According to HSE06, InGa3As4 (I-42m) (at 1.5 GPa) has a lattice constant a of 5.750 Å, a lattice constant c of 11.48 Å, a density of 5.456 g/cm³, a mean distance to the nearest neighbour of 2.466 Å, a shortest distance from As to its first shell of neighbours of 2.441 Å and a longest distance from As to its first shell of neighbours of 2.601 Å.
According to r2SCAN, TiCoGe2Si2 (R3m) has a lattice constant a of 3.692 Å, a lattice constant c of 23.36 Å, a density of 5.567 g/cm³ and a mean distance to the nearest neighbour of 2.374 Å.
At the HSE06 level, ilmenite-type MnNiO3 ((0001)-plane biaxial strain: -1%) shows a lattice constant a of 4.835 Å, a lattice constant c of 13.73 Å, a density of 5.793 g/cm³, a mean distance to the nearest neighbour of 1.887 Å, a shortest distance from Mn to its first shell of neighbours of 1.862 Å and a longest distance from Mn to its first shell of neighbours of 1.899 Å. In experiments on unstrained MnNiO3 (ilmenite, R-3), a = 4.905 Å (298 K).
At the HSE06 level, MgSO4 (I-4) (uniaxial strain ∥ [001]: +1%) shows a lattice constant a of 5.246 Å, a lattice constant c of 7.730 Å, a density of 1.879 g/cm³, a mean distance to the nearest neighbour of 1.536 Å, a shortest distance from O to its first shell of neighbours of 1.458 Å and a longest distance from O to its first shell of neighbours of 1.458 Å. In experiments on unstrained MgSO4 (orthorhombic), the density is 2.908 g/cm³ (calculated from X-ray cell).
At the PBEsol level, InBi (P4/nmm) shows a lattice constant a of 4.884 Å, a lattice constant c of 4.901 Å, a density of 9.198 g/cm³, a mean distance to the nearest neighbour of 3.121 Å and a mean distance from Bi to its 4 nearest neighbours of 3.121 Å. In the lab, it shows a = 5.01, c = 4.782 Å (300 K, quoted from Kubiak and Janczak).
According to HSE06, GeSiO4 (C2221) has a lattice constant a of 7.161 Å, a lattice constant b of 7.169 Å, a lattice constant c of 7.082 Å, a density of 3.009 g/cm³ and a mean distance to the nearest neighbour of 1.636 Å.
At the HSE06 level, SrCO3 (R32) shows a lattice constant a of 5.165 Å, a lattice constant c of 9.493 Å, a density of 3.353 g/cm³ and a mean distance to the nearest neighbour of 1.535 Å. In the lab, SrCO3 (strontianite, Pnma) shows a density of 3.785 g/cm³ (X-ray density from cell).
According to r2SCAN, BaMgPdZn (Cm) has a lattice constant a of 8.038 Å, a lattice constant b of 4.641 Å, a lattice constant c of 6.277 Å, a density of 5.225 g/cm³, a mean distance to the nearest neighbour of 2.811 Å and a mean distance from Zn to its 6 nearest neighbours of 2.756 Å.
At the PBEsol level, AlB2-type ScB2 ((0001)-plane biaxial strain: +0.8%) shows a lattice constant a of 3.153 Å, a lattice constant c of 3.478 Å, a density of 3.691 g/cm³, a mean distance to the nearest neighbour of 2.053 Å, a shortest distance from Sc to its first shell of neighbours of 2.518 Å and a longest distance from Sc to its first shell of neighbours of 2.518 Å. In the lab, unstrained ScB2 (hexagonal, P6/mmm) shows a = 3.146, c = 3.518 Å and a density of 3.67 g/cm³.
At the PBEsol level, CaMg2Sb2 (P-3m1) ((0001)-plane biaxial strain: +3%) shows a lattice constant a of 4.782 Å, a lattice constant c of 7.314 Å, a density of 3.808 g/cm³, a mean distance to the nearest neighbour of 2.974 Å, a shortest distance from Ca to its first shell of neighbours of 3.274 Å and a longest distance from Ca to its first shell of neighbours of 3.274 Å. As measured, unstrained CaMg2Sb2 (Al2CaSi2 type, P-3m1) has a density of 3.95 g/cm³ (direct density measurement). As measured, unstrained CaMg2Sb2 (P-3m1) has a = 4.649, c = 7.561 Å (polycrystal, powder X-ray diffraction).
At the r2SCAN level, LaAuGa2 (R-3m) ((0001)-plane biaxial strain: -3%) shows a lattice constant a of 4.224 Å, a lattice constant c of 16.79 Å, a density of 9.127 g/cm³, a mean distance to the nearest neighbour of 2.716 Å, a shortest distance from Ga to its first shell of neighbours of 2.576 Å and a longest distance from Ga to its first shell of neighbours of 3.626 Å.
According to r²SCAN+rVV10, SnTi2Se6 (C2/m) has a lattice constant a of 12.62 Å, a lattice constant b of 3.656 Å, a lattice constant c of 10.54 Å, a density of 5.245 g/cm³, a mean distance to the nearest neighbour of 2.554 Å and a β of the conventional cell of 116.3 °.